First-principles data

- (1 0 0)-oriented TiPtSi2 surface (space group Pmn21, #31), film thickness 4.0 Å: MACE-MPA-0 (machine-learned potential) specific surface energy 1.17 J m⁻²
- (1 1 0)-oriented GaSb surface, film thickness 8.8 Å: DFT-PBE ionization energy 4.56 eV [experimental value: ionisation energy 4.76 eV (single crystal, (110) face, photoelectric threshold)]
- HgCdSe2, film, in (11-20) orientation,, thickness ~9 Å, S replacing the outermost Se atoms: HSE03 electron affinity 4.44 eV
- (1 1 0)-oriented KHg2 surface (space group Imma, #74), film thickness 8.6 Å: DFT-PBEsol vacuum work function 2.87 eV
- WS2 (space group P63/mmc, #194), antimony dopant on a tungsten site (Sb_W), 1/8 substitution: PBE+D3(BJ) cell length a 3.235 Å, unit-cell parameter c 11.99 Å, ⟨d⟩ from the doped site to its 6 NNs 2.531 Å, volume change per atom 4.022 %
- ZrO2 (space group Pca21), neutral O vacancy (4-fold site), 24-atom cell: DFT (LDA) computed largest energy gap near the Fermi level 2.232 eV, computed HOMO-LUMO gap 0.963 eV [experimental value: undoped ZrO2 (P21/c): band gap 5.5 eV]
- rhombohedral LaAlO3 (space group R-3c), (11-20) surface, 5.4 Å film: DFT-PBEsol average nearest-neighbor distance 1.941 Å, film thickness t from the outermost nuclear positions 4.611 Å, closest atom–atom distance 1.811 Å
- (0 1 0)-oriented Na2CoRuO4 surface (space group C2/m, #12), film thickness 7.6 Å: DFT-r2SCAN density of electronic states g(E) within roughly 0.2 eV on either side of the Fermi level 0.192 states/eV per atom, spin polarization near E_F -24.61 %, max. atomic spin moment m_s 2.532 Bohr magnetons
- stannite Cu2CdGeSe4 (space group I-42m, #121), cobalt dopant on a copper site (Co_Cu), 1/8 substitution: TASK (remark: doubtful: the moment doesn't fit the electron count, so bands are partly filled on this k-mesh) total spin magnetic moment of the cell 2.185 Bohr magnetons, max. atomic spin moment m_s 2.103 Bohr magnetons
- LaSc2GaO6 (space group R3, #146): DFT-PBEsol mass density 5.520 g/cm³, average nearest-neighbor distance 2.045 Å, cell length a 5.419 Å, unit-cell parameter c 14.00 Å, average distance from Sc to its 6 nearest neighbors 2.117 Å
- (0 1 0)-oriented RhSi surface (space group P21/c, #14), film thickness 4.6 Å: DFT-PBE vacuum work function 4.97 eV
- CoNiSi4 (space group P-1), neutral Si vacancy (site 2 of 4), 36-atom cell, from the pure elements: DFT-PBE (remark: doubtful: it includes the strain energy of another functional's geometry) formation energy 1.94 eV
- vacancy-ordered double perovskite Cs2PtI6, neutral cesium vacancy defect (Vac_Cs), 36-atom host supercell: DFT-r2SCAN (remark: doubtful) total spin magnetic moment of the cell 0.992 Bohr magnetons
- InAl2BP4 (space group P3m1, #156), neutral aluminum vacancy defect (Vac_Al) (site 2 of 2), 32-atom supercell, referenced to the pure elements: PET-OMat-S+D3(BJ) (machine-learned potential) formation energy 3.80 eV
- WMo3N4 (space group P-6m2): MACE-MPA-0 (machine-learned potential) softest optical mode frequency at q = 0 (negative if unstable) 102.9 cm-1
- In2GaAlP4 (space group P3m1, #156), zinc dopant on an aluminum site (Zn_Al), 1/4 substitution: DFT-PBEsol cell length a 3.976 Å, unit-cell parameter c 13.22 Å, ⟨d⟩ from the doped site to its 4 NNs 2.376 Å, volume change per atom -0.516 %
- RuCoAl2 (space group P4/mmm, #123), neutral antisite ruthenium on the cobalt sublattice (Ru_Co), 32-atom supercell, referenced to the pure elements: DFT-PBEsol formation energy -0.03 eV
- Pd3CuSn4 (space group P-3m1), (10-10) surface, 7.1 Å film: r2SCAN+D3(BJ)-ATM (remark: doubtful) density of electronic states g(E) within roughly 0.2 eV on either side of the Fermi level 0.444 states/eV per atom
- In2SSe2 (space group Cm, #8), two-dimensional structure, 2 ML: PET-OMAD-S+D3(BJ) (machine-learned potential) cleavage energy 0.56 J m⁻²
- SnSiO4 (space group C2221), neutral Cu interstitial, 24-atom cell, from the pure elements: PBEsol+D3(BJ) (remark: doubtful: it includes the strain energy of another functional's geometry) formation energy 1.82 eV
- Zr3Ag (space group P4/mmm, #123), scandium dopant on a zirconium site (Sc_Zr) (site 1 of 2), 16.7% Sc-doped, under -1% (001) epitaxial strain: DFT-PBE density of electronic states g(E) within roughly 0.4 eV on either side of the Fermi level 1.365 states/eV per atom
- (1 0 0)-oriented Sr2TiSnO6 surface (space group I4/m, #87), film thickness 8.5 Å: DFT-PBE average nearest-neighbor distance 2.053 Å, film thickness t from the outermost nuclear positions 7.890 Å, closest atom–atom distance 1.760 Å
- (0 0 1)-oriented AuBe surface (space group P213, #198), film thickness 7.0 Å: DFT-PBEsol specific surface energy 1.35 J m⁻²
- (0 0 1)-oriented rock salt NbC surface (space group Fm-3m, #225), film thickness 11.2 Å: SevenNet-0 (machine-learned potential) specific surface energy 1.55 J m⁻² [experimental value: NbC (Fm-3m): mean surface energy 2.35 J/m²]